First-principles data

formula & space group & system & theory & volume [Å³/atom] & experiment \\
\hline
Al$_{3}$NiPt & P3m1 & +1.6% uniaxial strain along [1-100] & GGA-PBE & 15.3 & - \\
Ga$_{2}$InPSb$_{2}$ & Imm2 & +2.4% uniaxial strain along [100] & r²SCAN & 28.1 & - \\
rock-salt lanthanum arsenide & - & - & r²SCAN & 29.8 & volume = 28.72 Å³/atom (diffraction) \\
CuMn$_{3}$F$_{8}$ & P2/m & - & GGA-PBEsol & 12.3 & - \\
Hf$_{2}$CN & P4/mmm & - & SevenNet-l3i5 (machine-learned potential) & 12.1 & - \\
ZnGaAlO$_{4}$ & R3m & - & GGA-PBE & 10.7 & - \\
silver copper sulfide (AgCuS) & Cmcm & -1.5% biaxial strain in the (001) plane & GGA-PBE & 18.8 & unstrained AgCuS (Cmcm): volume = 18.00 Å³/atom (diffraction) \\
L12 LaPb3 & Pm-3m & - & PBE+D3 & 29.6 & volume = 30.16 Å³/atom (diffraction) \\
PbGe$_{5}$ & I$\bar{4}$m2 & - & PET-MAD-S 1.6 (machine-learned potential) & 26.0 & - \\
MgRu6As2P2 & Amm2 & +1% biaxial strain in the (001) plane & PET-MAD-S 1.6 (machine-learned potential) & 14.4 & - \\
Nb$_{2}$Ta$_{2}$HfN$_{5}$ & I4mm & +0.75% biaxial strain in the (001) plane & GGA-PBEsol & 10.8 & - \\
InAu & P4/mmm & +3% uniaxial strain along [001] & r²SCAN & 20.7 & - \\